Simulation summary

Within DFT (PBEsol), OsSe2 [Pa-3] is found to have an average volume per atom of 17 Å³ per atom. When OsSe2 (Pa-3) is measured, the volume is 17.52 Å³/atom (diffraction).

TiCl4 [P21/c] was studied in revTPSS (remark: it relaxed far from the starting structure), where its average volume per atom equals 52 Å³ per atom. As measured, TiCl4 (P21/c) has a volume of 29.62 Å³/atom (150 K, diffraction).

rocksalt CoO was studied in optB88-vdW, where its average volume per atom equals 9 Å³ per atom. As measured, it has a volume of 9.68 Å³/atom (diffraction).

Within DFT (PBEsol), SbSBr [Pnma] is found to have an average volume per atom of 26 Å³ per atom. When it is measured, the volume is 26.01 Å³/atom (diffraction).

Within optB86b-vdW, xenotime TmPO4 is found to have an average volume per atom of 12 Å³ per atom. In the lab, it shows a volume of 11.62 Å³/atom (diffraction).

chalcopyrite CuGaS2 [I-42d] was studied in BLYP, where its average volume per atom equals 20 Å³ per atom. When it is measured, the volume is 18.75 Å³/atom (diffraction).

SrO2 [I4/mmm] was studied in PET-OMATPES (a learned potential that was trained on r²SCAN), at its own relaxed structure and not DFT's, where its average volume per atom equals 14 Å³ per atom. Experimentally, it has a volume of 13.76 Å³/atom (diffraction).

Within DFT (PBE), YCl3 [C2/m] is found to have an average volume per atom of 36 Å³ per atom. Measurements on it find a volume of 31.05 Å³/atom (diffraction).

Within LAK, rutile TiO2 [P42/mnm] is found to have an average volume per atom of 11 Å³ per atom. Experimentally, it has a volume of 10.41 Å³/atom (diffraction).

Within revPBE+D3, tetragonal BaTiO3 is found to have an average volume per atom of 13 Å³ per atom. Experiment gives BaTiO3 (P4mm) a volume of 12.86 Å³/atom (diffraction).

monoclinic B2S3 [P21/c] was studied in hybrid DFT (HSE06), where its average volume per atom equals 25 Å³ per atom. Measurements on B2S3 (P21/c) find a volume of 20.04 Å³/atom (diffraction).

Within vdW-DF-cx, rocksalt RbCl is found to have an average volume per atom of 36 Å³ per atom. Experiment gives it a volume of 35.63 Å³/atom (diffraction).